DFT results

compound, symmetry, case, method, remark, result, expt.
Fm-3m NaF(100) on R3m KBrO3(11-20), -, -, r2SCAN+rVV10 with HSE06 band edges, -, valence band offset of NaF with respect to KBrO3 -1.61 eV; conduction band offset of NaF with respect to KBrO3 2.44 eV, -
lutetium pyrosilicate (110) on a CuBS2(101) substrate, -, -, r2SCAN+rVV10, -, work of separation W_sep 0.919 J/m^2; minimum interfacial distance 1.96 angstrom; interfacial dipole shift -0.575 eV, -
ditantalum silicide (101) on an AlGaN2(110) [wurtzite (10-10)] substrate, -, -, r2SCAN+rVV10, this method failed a lab check: work of separation, work of separation W_sep 2.49 J/m^2, -
Fm-3m MgS(100) on Cmce Ta3I7(001), -, -, r2SCAN+rVV10 with HSE06 band edges, -, valence band offset of MgS with respect to Ta3I7 -0.0552 eV; conduction band offset of MgS with respect to Ta3I7 2.54 eV, -
R-3m YOF(0001) on I4/mmm Bi2O2Se(101), -, -, r2SCAN+rVV10, -, work of separation W_sep 0.265 J/m^2; minimum interfacial distance 2.85 angstrom; interfacial dipole shift -0.182 eV, -
potassium hydride (100)/rubidium hydride (100) heterostructure, -, -, r2SCAN+rVV10 with HSE06 band edges, -, valence band offset of KH with respect to RbH -0.401 eV; conduction band offset of KH with respect to RbH 0.204 eV, -
"titanium dioxide (110) [P42/mnm]/nickel fluoride (110) heterostructure, fit 2", -, -, r2SCAN+rVV10 with HSE06 band edges, -, valence band offset of TiO2 with respect to NiF2 0.624 eV; conduction band offset of TiO2 with respect to NiF2 -1.99 eV, -
aluminum nitride (10-10) contacted by vanadium phosphide (10-10), -, -, r2SCAN+rVV10 with HSE06 band edges, this method failed a lab check: a barrier's change between two metals on one substrate, n-type Schottky barrier height 2.60 eV; p-type Schottky barrier height 3.04 eV, -
Ho on In2AsP(110), -, -, r2SCAN with HSE06 band edges, this method failed a lab check: a barrier's change between two contacts on one III–V crystal; this method failed a lab check: a barrier's change between two nitrides or other such compounds on Si or Ge; 4f levels left out, n-type Schottky barrier height -0.248 eV; p-type Schottky barrier height 0.998 eV, -
In0.75Ga0.25As0.8125Sb0.1875/In0.625Al0.375As0.4375Sb0.5625 on InAs(001), -, -, HSE06+SOC, -, conduction band offset of In0.625Al0.375As0.4375Sb0.5625 with respect to In0.75Ga0.25As0.8125Sb0.1875 0.698 eV; valence band offset of In0.75Ga0.25As0.8125Sb0.1875 with respect to In0.625Al0.375As0.4375Sb0.5625 -0.120 eV; calculated E_g(In0.75Ga0.25As0.8125Sb0.1875) 0.164 eV; calculated E_g(In0.625Al0.375As0.4375Sb0.5625) 0.742 eV, -
calcium sulfide (100)/germanium(100) heterostructure, -, -, r2SCAN+rVV10 with HSE06 band edges, -, valence band offset of CaS with respect to Ge -2.62 eV; conduction band offset of CaS with respect to Ge 0.103 eV, -
FeMnB2, "Pmc21, no. 26", -, r²SCAN, -, maximum magnetic moment on an individual atom 2.45 Bohr magnetons; spontaneous magnetization 1.53 T; magnitude of the spin polarisation P at the Fermi energy 11 %; energetic preference for ferromagnetism over the lowest-lying alternative ordering 56 meV per magnetic atom, "FeMnB2 (alloy, Pnma): saturation moment per atom 0.6816 μB (magnetometry)"
Pm-3m HoRh(111) on I4/mmm SnF4(001), -, -, r2SCAN+rVV10, this method failed a lab check: work of separation, work of separation W_sep 4.56 J/m^2, -
"aluminum nitride (11-20) contacted by praseodymium dihydride (110), fit 2", -, -, r2SCAN+rVV10 with HSE06 band edges, this method failed a lab check: a barrier's change between two metals on one substrate; 4f levels left out, n-type Schottky barrier height 2.44 eV; p-type Schottky barrier height 3.21 eV, -
BeSr2Si2O7 (2 0 1), "P-421m, no. 113", against: Si, "DD-RSH-CAM, as a correction to r2SCAN", about 1.1 eV less on a face of like energy, depth of the valence band maximum below the vacuum level from DD-RSH-CAM 9.49 eV; EA (DD-RSH-CAM) 0.39 eV, -
silver molybdate (111) on a molybdenum diselenide (0001) substrate, -, -, r2SCAN+rVV10, -, work of separation W_sep 0.561 J/m^2; minimum interfacial distance 2.81 angstrom; interfacial dipole shift 1.43 eV, -
FeCo(110) on a lanthanum gallate (100) substrate, -, -, r2SCAN+rVV10, -, minimum interfacial distance 2.00 angstrom; interfacial dipole shift 1.32 eV, -
zinc selenide (110) on an AlGa3N4(010) [wurtzite (11-20)] substrate, -, -, r2SCAN+rVV10, -, work of separation W_sep 0.783 J/m^2; minimum interfacial distance 1.96 angstrom; interfacial dipole shift 0.201 eV, -
ScNbGaC, P-6m2, -, r²SCAN, -, bulk elastic modulus 140 GPa, -
indium arsenide (110) with an AuGa2 overlayer, -, -, r2SCAN with HSE06 band edges, this method failed a lab check: a barrier's change between two contacts on one III–V crystal; this method failed a lab check: a barrier's change between two nitrides or other such compounds on Si or Ge, n-type Schottky barrier height -0.344 eV; p-type Schottky barrier height 0.593 eV, -
indium(110) on a strontium pyroniobate (010) substrate, -, -, r2SCAN+rVV10, -, minimum interfacial distance 2.37 angstrom; interfacial dipole shift 0.376 eV, -
Mo3B2(100) on a NaMgAs(001) substrate, -, -, r2SCAN+rVV10, -, minimum interfacial distance 2.59 angstrom; interfacial dipole shift 2.33 eV, -
strontium sulfide (100) on a lanthanum fluoride selenide (10-10) substrate, -, -, r2SCAN+rVV10, -, work of separation W_sep 0.669 J/m^2; minimum interfacial distance 2.33 angstrom; interfacial dipole shift -0.404 eV, -
P6/mmm BaAg5(0001) on Fm-3m CaSe(100), -, -, r2SCAN+rVV10, -, minimum interfacial distance 2.72 angstrom; interfacial dipole shift 1.25 eV, -